Computed values

* FeBaO2 (No. 123): r2SCAN+U formation energy -2.21 eV/atom
* VCu2NaO4 (No. 15): r2SCAN incompressibility 34 GPa
* CuHf (111) (No. 63): r2SCAN surface formation energy 1.80 J m-2
* Lu7GeNb7WO32 (No. 3): r2SCAN formation energy -3.22 eV/atom
* Ir2CuKS4 (No. 164): HSE06 net spin moment 0.00 μB/atom
* Mo3S8 (No. 156): DD-r2SCANH with spin-orbit coupling computed bandgap 1.91 eV
* PbAl3CdAs5 (No. 1): DD-r2SCANH with spin-orbit coupling difference between the lowest direct and fundamental band gaps (E_dir − Eg) in DD-r2SCANH 0.00 eV
* ScRh2Si2 (I4/mmm): r2SCAN shear modulus G 88 GPa, Young's modulus E 227 GPa
* Al2O3 (No. 15): PBEsol shear modulus G 105 GPa, Young's modulus E 265 GPa [observed: Al2O3 (R-3c): shear modulus = 163.1 GPa; Al2O3 (phase not stated): Young's modulus = 380 GPa (fiber)]
* Mg2Ag2SrLi4Na3Te8 (No. 12): r2SCAN cell volume per atom 28.1 Å³ per atom
* Ca2NaRbI6 (No. 12): r2SCAN+rVV10 cell volume per atom 43.0 Å³ per atom
* NdSrON (No. 129): r2SCAN (remark: 4f moments left out) net spin moment 0.00 μB/atom
* BiNaS2 (No. 43): r2SCAN+rVV10 incompressibility 34 GPa
* Ba2AgWO6 (I4/m): r2SCAN (remark: the magnetic order is undecided) net spin moment 0.07 μB/atom
* NaHgCl3 (Pnma): HSE06 computed bandgap 3.90 eV
* Bi2Sr9Te6 (No. 63): HSE06 computed bandgap 1.44 eV
* Os4Y5Ca7O24 (No. 1): r2SCAN net spin moment 0.00 μB/atom
* Bi2ZnCl4 (R-3c): r2SCAN+rVV10 cell volume per atom 29.9 Å³ per atom
* Pd3La3Sb4 (No. 220): r2SCAN+rVV10 formation energy -1.12 eV/atom
* Ba15GdSc16O39N (Pm): a learned potential, on a structure that the potential relaxed and DFT didn't V_MLIP (MLIP-relaxed geometry, not DFT-relaxed) 15.34 Å³ per atom, ΔEf with both energy and relaxation from an ML potential instead of DFT -3.468 eV/atom, machine-learned force field energy above the hull of competing phases (MLFF-optimised geometry, not optimised by DFT) 53 meV atom⁻¹
* W2O7 (No. 82): r2SCAN formation energy -2.04 eV/atom
* RbReO4 (Pnma), (001) surface: r2SCAN+rVV10 ionisation energy 8.08 eV
* Zn3Rh2SnO8 (C2/m): r2SCAN cell volume per atom 11.3 Å³ per atom
* Mo2Y5O12 (No. 12): r2SCAN incompressibility 171 GPa